DFT results

With rev-vdW-DF2, we obtain for a freestanding sheet of NbO₂ (uniaxially strained by +0.8% along a shortest lattice vector) (remark: doubtful: the cells may differ in a second way, such as a distortion that only some of them made, so their differences needn't come from the stated change) a density of electronic states g(E) within roughly 0.2 eV on either side of the Fermi level of 0.670 states/eV per atom, an E(ε) − E(0) of -0.243 meV per atom and a σ_2D (uniaxial, tensile positive) of 0.791 N/m. Calculations on Cu₃TeS₃Cl in R3m with LDA yield an electron effective mass of 0.34 m₀. With LDA, we obtain for B3 ZnO a volume per atom of 11.4 Å3/atom. In experiments on ZnO (P63mc), the volume is 11.90 Å³/atom (298 K, diffraction). With GGA-PBE, we obtain for Cr2Ni6As3 in Pmmn a formation energy per atom of -0.15 eV atom⁻¹. Calculations on PbSnS₃ in R3m with PET-OMat-S (machine-learned potential) yield a compression modulus of 15 GPa. With PET-MAD-S 1.6 (machine-learned potential), we obtain for a freestanding sheet of GeC (+1.6% uniaxial strain along the shortest lattice vector, other dimensions fixed) a frequency of the lowest Γ-point optical mode (negative values denote imaginary frequencies) of 273.4 cm^-1. Calculations on CoPt3GeSi3 in Pm (+2% biaxial strain in the (010) plane, other dimensions held) with SevenNet-0 (machine-learned potential) yield an E(ε) − E(0) of 13.12 meV per atom and an average in-plane stress (tensile positive) of 6.825 GPa. With MACE-MPA-0 (machine-learned potential), we obtain for Sr₂ZrHfO₆ in Fm3̄m a volume per atom of 14.5 Å3/atom. Calculations on Ga₄Te₂SeS in P3m1 with PET-OMAD-S+D3(BJ) (machine-learned potential) yield an elastic modulus C44 of 12.75 GPa and a ν (Hill average) of 0.266. With GGA-PBE, we obtain for Au₃Ga₃Sb₂ in Pmm2 a density of electronic states g(E) within roughly 0.2 eV on either side of the Fermi level of 0.391 states/eV per atom. Calculations on LiC12 in P6/mmm with vdW-DF-cx yield a volume per atom of 8.6 Å3/atom. With GGA-PBEsol, we obtain for Au₆GaAlF₁₂ in R3̄m (at a pressure of 10 GPa) a dilatation ΔV/V of -8.940 %. Calculations on Mg4CdZnO6 in P2/m with GGA-PBEsol yield a transverse sound velocity v_t of the polycrystalline aggregate of 4.109 km/s and a θ_D from the mean sound velocity of 630.6 K. Calculations on Ru₇Co in P4/mmm with MACE-MPA-0 (machine-learned potential) yield a compression modulus of 301 GPa. With GGA-PBE, we obtain for Hf₅CN₄ in C2/m (uniaxially strained by -1.5% along [010], zero transverse strain) a mean NN distance of 2.247 Å, a minimum first-shell distance around Hf of 2.243 Å and a longest Hf bond length in the first coordination shell of 2.309 Å. Calculations on Mo₂NbN₃ in Immm with GGA-PBE yield a ρ_calc of 8.711 g cm⁻³, a mean NN distance of 2.159 Å, an a of 3.281 Å, a b-axis length of 4.340 Å, a lattice constant c of 8.750 Å and a mean Mo-site bond distance (CN = 6) of 2.176 Å. Calculations on W₃Se₄Te₂ in P3m1 with optB88-vdW yield a volume per atom of 23.3 Å3/atom. With rev-vdW-DF2, we obtain for WSeTe in P63mc a volume per atom of 23.6 Å3/atom. Calculations on Ge₂SbGaS₅ in P3m1 with HSE yield a calculated energy band gap of 0.59 eV. With HSEsol, we obtain for BaB₂ZrO₆ in R3̄ (under biaxial strain of +2% in the (0001) plane, other dimensions fixed) a calculated minimum direct band gap of 5.735 eV. With r²SCAN, we obtain for LuScAl₂O₆ in I4̄2m a calculated minimum direct band gap of 3.498 eV. Calculations on TlAlF4 in I4/mcm (+1.5% biaxial strain in the (110) plane, other dimensions held) with HSE06@PBE yield a calculated minimum direct band gap of 5.378 eV. With GGA-PBEsol, we obtain for WTeO6 in P4/mmm (at 3 GPa) (remark: doubtful) a volume per atom of 14.0 Å3/atom. With GGA-PBE, we obtain for PbZrO₃ in Amm2 (under uniaxial strain of -1.6% in the [100] direction) a hole effective mass (harmonic mean over directions) of 0.589 m₀, an E(ε) − E(0) of 2.224 meV per atom and a longitudinal stress in uniaxial tension (+) or compression (−) of -2.904 GPa.